DFT results

compound & symmetry & system & functional & volume [Å³ per atom] & expt. \\
\hline
CoCuAl2 & Fm-3m & - & GGA-PBE & 12.4 & - \\
zinc blende TaC & - & - & SCAN & 13.8 & TaC (Fm-3m): volume = 11.04 Å³/atom (diffraction) \\
SiGe & No. 6 & - & GGA-PBEsol & 21.4 & - \\
WNi & P4/mmm & -1.2% biaxial strain in the (001) plane & GGA-PBE & 13.3 & - \\
HfPt2Se6 & P-3m1 & -1% uniaxial strain along [1-100] & PBE+D3(BJ) & 21.4 & - \\
TiSiO$_{4}$ & No. 65 & -0.5% equibiaxial strain in (001) & GGA-PBE & 9.3 & - \\
zeta′-Au$_{5}$Sn & - & +0.75% equibiaxial strain in (0001) & PET-OMat-S (machine-learned potential) & 19.0 & unstrained Au5Sn (R32): volume = 17.88 Å³/atom (diffraction) \\
Sc$_{2}$TaVO$_{8}$ & No. 82 & - & GGA-PBEsol & 10.5 & - \\
SnSi$_{2}$Ge$_{3}$ & No. 21 & +2% equibiaxial strain in (001) & GGA-PBEsol & 24.1 & - \\
Co3NiSi8 & C2/m & +1% uniaxial strain along [010] & GGA-PBEsol & 12.6 & - \\
PtCoGeSi & No. 6 & - & GGA-PBE & 14.3 & - \\
FeCoNi$_{2}$ & No. 8 & - & LDA & 10.2 & - \\
Fe$_{5}$MnO$_{8}$ & No. 216 & - & GGA-PBE & 10.7 & - \\
chalcopyrite ZnSnP$_{2}$ & - & ε_[001] = +3%, uniaxial & PBE+D3(BJ) & 23.1 & - \\
IrAgCuAl$_{9}$ & No. 99 & - & GGA-PBE & 15.6 & - \\
Sn$_{2}$Re$_{2}$S$_{7}$Se & No. 156 & +2% equibiaxial strain in (0001) & PBE+D3(BJ) & 20.6 & - \\
AsFeO2S & Pmm2 & - & rev-vdW-DF2 & 14.3 & - \\
GeTiO$_{4}$ & No. 164 & P$\bar{3}$m1 chemical order, 25% hetero-pairs & LDA+U & 22.6 & - \\
FeB-type TiSi & - & +2% equibiaxial strain in (001) & PET-OMat-S (machine-learned potential) & 15.4 & - \\
TiPt3S6Se2 & P3m1 & -2.4% biaxial strain in the (0001) plane & GFN1-xTB (tight binding) & 16.7 & - \\
Tl2PdCl4 & P4/mmm & - & r²SCAN & 30.8 & volume = 31.39 Å³/atom (diffraction) \\
PdAu2Cu & P3m1 & at 8 GPa & r²SCAN & 14.9 & - \\
Sn$_{7}$Si & No. 156 & -0.75% equibiaxial strain in (10$\bar{1}$0) & GGA-PBEsol & 32.6 & - \\
CdZn$_{3}$S$_{2}$Te$_{2}$ & No. 35 & ε_[001] = +1%, uniaxial & PET-OMAD-S (machine-learned potential) & 24.8 & - \\